{"compound": "Au6CdPb", "space_group": "Pmm2, no. 25", "method": "hybrid DFT (HSE06)", "wavenumber of the lowest-lying optical phonon at the Brillouin zone centre (negative if imaginary) [1/cm]": 25.88}
{"compound": "SmNiRuGe2", "space_group": "I-4m2, no. 119", "system": "at 1.5 GPa", "method": "hybrid DFT (HSE06)", "cell volume per atom [Å³/atom]": 17.6}
{"compound": "Rb2Sn2O3", "space_group": "R-3m, no. 166", "method": "DFT (PBEsol)", "lattice parameter a [Å]": 6.114, "lattice parameter c [Å]": 14.87, "mass density [g cm⁻³]": 4.723, "mean nearest-neighbour (NN) spacing [Å]": 2.340, "d_min(O–first shell) [Å]": 2.056, "distance from oxygen to the furthest atom in its first coordination sphere [Å]": 2.056, "experiment": "a = 6.086, c = 15.101 Å (diffraction)"}
{"compound": "Dy2IrRu3Si4", "space_group": "C222, no. 21", "method": "TASK", "magnetization M [Bohr magnetons per atom]": 0.97}
{"compound": "NpB2C", "space_group": "R-3m, no. 166", "method": "PBEsol+SOC", "remark": "doubtful", "density of electronic states g(E) within roughly 0.4 eV on either side of the Fermi level [states/eV per atom]": 1.038, "largest local spin magnetic moment μ_spin [Bohr magnetons]": 2.340, "maximum absolute m_orb over all atomic sites [Bohr magnetons]": 2.115, "experiment": "ordered moment = 1.05 μB (for Np, 4 K, 237Np Mössbauer spectroscopy)"}
{"compound": "NpIr2Si2", "space_group": "P4/nmm", "method": "DFT (r2SCAN)", "remark": "not the ground state", "cell volume per atom [Å³/atom]": 16.7}
{"compound": "KHCl2", "space_group": "R-3m, no. 166", "system": "on the lattice of KHBr2", "method": "BEEF-vdW", "modulus of rigidity (Hill average) [GPa]": 3.06, "Young's modulus E in the Hill approximation [GPa]": 7.37, "elastic stiffness c11 [GPa]": 6.79, "elastic stiffness c12 [GPa]": 1.64, "elastic stiffness c13 [GPa]": 1.61}
{"compound": "LiInGeS4", "space_group": "I-4, no. 82", "method": "WC", "remark": "doubtful", "directionally averaged hole effective mass (harmonic mean) [m_e]": 1.002}
{"compound": "lanthanum monogermanide", "space_group": "Cmcm, no. 63", "method": "DFT (PBEsol)", "density of electronic states g(E) within roughly 0.2 eV on either side of the Fermi level [states/eV per atom]": 0.672}
{"compound": "Hf6PdGa2", "space_group": "P-62m, no. 189", "method": "WC", "calculated VBM–CBM gap [eV]": 0.00}
{"compound": "PbSnS2", "space_group": "Amm2, no. 38", "method": "DFT (LDA)", "remark": "doubtful", "directionally averaged hole effective mass (harmonic mean) [m_e]": 0.153}
{"compound": "MgPd6In", "space_group": "P4/mmm", "method": "hybrid DFT (HSE06)", "remark": "without LO-TO splitting", "maximum zone-center phonon frequency (no LO-TO splitting) [1/cm]": 238}
{"compound": "La2Rh4PdAs3", "space_group": "P-4m2, no. 115", "method": "DFT (PBEsol)", "mass density [g cm⁻³]": 9.369, "mean nearest-neighbour (NN) spacing [Å]": 2.574, "lattice parameter a [Å]": 4.137, "lattice parameter c [Å]": 10.57, "mean Pd-site bond distance (CN = 4) [Å]": 2.587}
{"compound": "Ti2Ta2AgCu5", "space_group": "P4mm, no. 99", "method": "DFT (PBEsol)", "cell volume per atom [Å³/atom]": 14.3}
{"compound": "In3Ga3PSb5", "space_group": "Pm, no. 6", "method": "PET-MAD-S 1.6 (machine-learned potential)", "compression modulus [GPa]": 48}
{"compound": "YTiH6", "space_group": "Fm-3m", "method": "SCAN+rVV10", "density of electronic states g(E) within roughly 0.2 eV on either side of the Fermi level [states/eV per atom]": 0.604, "degree of spin polarisation around EF [%]": 97.43, "largest local spin magnetic moment μ_spin [Bohr magnetons]": 0.691}
{"compound": "Na2ScTiO4", "space_group": "P2/m, no. 10", "method": "DFT (r2SCAN)", "enthalpy of formation [eV/atom]": -2.93}
{"compound": "manganese(II) niobate", "space_group": "P42/mnm, no. 136", "method": "DFT (r2SCAN)", "largest local spin magnetic moment μ_spin [Bohr magnetons]": 4.246}
{"compound": "TiSHCl", "space_group": "R3m, no. 160", "system": "on the lattice of ZrSHCl", "method": "PBEsol+DMFT", "calculated VBM–CBM gap [eV]": 0.89}
{"compound": "RbFeF6", "space_group": "R-3m, no. 166", "system": "spins up-up-down", "method": "r²SCANh", "magnetization M [Bohr magnetons per atom]": 0.12}
{"compound": "Gd2S3-type yttrium sesquioxide", "space_group": "Pnma, no. 62", "system": "+1.6% biaxial strain in the (001) plane", "method": "PET-MAD-S 1.6 (machine-learned potential)", "cell volume per atom [Å³/atom]": 13.1, "experiment": "unstrained Y2O3 (Ia-3): volume = 15.07 Å³/atom (298 K, diffraction)"}
{"compound": "Ta3V2CN4", "space_group": "P3m1, no. 156", "method": "BEEF-vdW", "density of electronic states g(E) within roughly 0.2 eV on either side of the Fermi level [states/eV per atom]": 0.374}
{"compound": "InGaSb2", "space_group": "R3m", "method": "DFT (r2SCAN)", "lattice parameter a [Å]": 4.489, "lattice parameter c [Å]": 88.21, "mass density [g cm⁻³]": 5.542, "mean nearest-neighbour (NN) spacing [Å]": 2.717}
{"compound": "MnAg2", "space_group": "C2/m, no. 12", "method": "PET-OMat-S (machine-learned potential)", "cell volume per atom [Å³/atom]": 17.0}